Calculated properties

According to r2SCAN+rVV10, the (111) vacancy-ordered double perovskite Cs2SnCl6 surface [Fm-3m] (17.9 Å slab) has a theoretical smallest direct gap of 3.284 eV. In the lab, bulk Cs2SnCl6 (Fm-3m) shows an optical gap of 4.89 eV (powder, diffuse reflectance). At the DFT (PBEsol) level, the Zr-Ti-Nb compound Zr2TiNb3 [P-6m2] shows a formation energy of 0.19 eV per atom. At the PBE+D3(BJ) level, Sb_Te in Mo2 S3 Te1 [P3m1] (substituted fraction x = 1/4) shows a substitution energy of 0.88 eV. According to DFT (PBEsol), a slab model of the (0001) surface of Ru (~13 Å thick, outermost Ru replaced by Fe) has a magnetic moment of 0.84 μB per atom.